Li$_{2}$CrOCl$_{5}$ (#8)
functional: PBEsol
remark: without LO-TO splitting
highest zone-center phonon frequency: 1079 cm-1

RbPBr6 (C2/m)
functional: r²SCAN
remark: without LO-TO splitting
highest zone-center phonon frequency: 351 cm-1

Al$_{4}$CO$_{4}$ (#36), uniaxial [010] strain of +1%
functional: PET-MAD-S 1.6 (machine-learned potential)
volume: 12.4 Å³/atom
measured: unstrained Al4CO4 (Cmc21): volume 12.46 Å³/atom (diffraction)

Na2ZnSnS4 (I-42m)
functional: HSE06
calculated band gap: 2.56 eV
measured: Na2ZnSnS4 (tetragonal, I-4): band gap 3.1 eV

Co$_{2}$Pt$_{8}$ZnCd intermetallic (#139), under 10 GPa
functional: r²SCAN
lattice constant a: 3.860 Å
lattice constant c: 22.78 Å
density: 18.17 g/cm³
mean distance to the nearest neighbour: 2.660 Å
shortest distance from Zn to its first shell of neighbours: 2.729 Å
longest distance from Zn to its first shell of neighbours: 2.732 Å

Fr$_{2}$PI$_{5}$ (#107)
functional: PBEsol
elastic constant C33: 14.68 GPa
elastic constant C44: 7.48 GPa
highest zone-centre vibration of the computed cell: 317.2 cm⁻¹
Poisson's ratio (Hill average): 0.272
longitudinal speed of sound in a polycrystal: 1.793 km/s
transverse speed of sound in a polycrystal: 1.003 km/s

TaNb$_{2}$VC$_{4}$ (tantalum niobium vanadium carbide) (#156)
functional: WC
remark: doubtful: it includes the strain energy of another functional's geometry
formation energy: -0.14 eV/atom

Ir$_{2}$PdGa$_{3}$ intermetallic (#123), +4.5% shear deformation between [100] and [001]
functional: r²SCAN
density of states within about 0.2 eV of the Fermi level: 0.219 states/eV per atom
energy relative to the unstrained cell: 4.358 meV/atom
shear stress: 2.366 GPa

defect chalcopyrite MnGa$_{2}$Se$_{4}$
functional: PBEsol
formation energy: -0.49 eV/atom

ordered GaP$_{0.75}$Sb$_{0.25}$ (#121)
functional: AM05
volume: 22.5 Å³/atom

InAl$_{3}$N$_{3}$P (#38)
functional: HISS
calculated band gap: 0.00 eV

Sr$_{2}$TeI$_{2}$ (#164)
functional: MS1
calculated smallest direct gap: 3.754 eV

SrRh$_{2}$B$_{2}$N (#139)
functional: TM
formation energy: -0.75 eV/atom

HfS$_{3}$ (hafnium sulfide) (#11)
functional: MACE-MPA-0+D3(BJ) (machine-learned potential)
remark: without LO-TO splitting
highest zone-center phonon frequency: 482 cm-1
measured: highest zone-centre phonon 524 cm⁻¹ (monoclinic P2_1/m, single crystal, 300 K, Raman)

Zr$_{2}$TiNi intermetallic (#99)
functional: PBEsol
elastic constant C13: 106.2 GPa
elastic constant C33: 147.7 GPa
elastic constant C44: 52.75 GPa
Drude plasma energy (mean over directions): 3.644 eV
Drude plasma energy (in the basal plane): 3.822 eV
Drude plasma energy (along c): 3.261 eV

InGa$_{3}$Al$_{3}$As$_{7}$ (indium gallium aluminum arsenide) (#160)
functional: PET-OMAD-S (machine-learned potential)
volume: 23.6 Å³/atom

Rb$_{2}$Zn$_{2}$AsSb (#187)
functional: PBEsol
shear modulus (Hill average): 18.86 GPa
Young's modulus (Hill average): 46.77 GPa
elastic constant C11: 80.62 GPa
elastic constant C12: 31.14 GPa
elastic constant C13: 8.57 GPa
elastic constant C33: 38.68 GPa

2H-WSe$_{2}$, uniaxial [0001] strain of -1%
functional: r2SCAN+D3(BJ)
lattice constant a: 3.301 Å
lattice constant c: 12.94 Å
density: 9.293 g/cm³
mean distance to the nearest neighbour: 2.530 Å
shortest distance from W to its first shell of neighbours: 2.530 Å
longest distance from W to its first shell of neighbours: 2.530 Å
measured: unstrained WSe2 (2H, P63/mmc): a = 3.282, c = 12.937 Å, density 9.35 g/cm³

In$_{4}$GaAs$_{3}$Sb$_{2}$ (#160), under 1.5 GPa
functional: r²SCAN
lowest optical phonon at the zone centre (negative if imaginary): 26.95 cm⁻¹

BeCu$_{2}$SnSeS$_{3}$ (#1)
functional: DD-RSH-CAM
calculated band gap: 2.08 eV

NbS2 (R-3m), -1% biaxial strain in the (0001) plane
functional: HSE06+D3(BJ)
remark: without LO-TO splitting
highest zone-center phonon frequency: 442 cm-1
measured: unstrained NbS2 (3-layer polytype, R3m): highest zone-centre phonon 450 cm⁻¹ (Raman spectroscopy)

CsAlH$_{4}$ (cesium aluminum hydride) (#216)
functional: PBEsol
static dielectric constant: 5.8

AlB2-type VB$_{2}$ (#191)
functional: r²SCAN
formation energy: -0.77 eV/atom
measured: formation enthalpy -203.9 kJ/mol (hexagonal)

YVO$_{4}$ (yttrium vanadium oxide) (#141), (001) plane strained biaxially by -3%
functional: HSE06+BSE
binding energy of the lowest direct exciton: 0.929 eV
refractive index at 589 nm with excitons: 2.137
measured: unstrained YVO4 (tetragonal, I41/amd): refractive index 2.1 (single crystal, average index)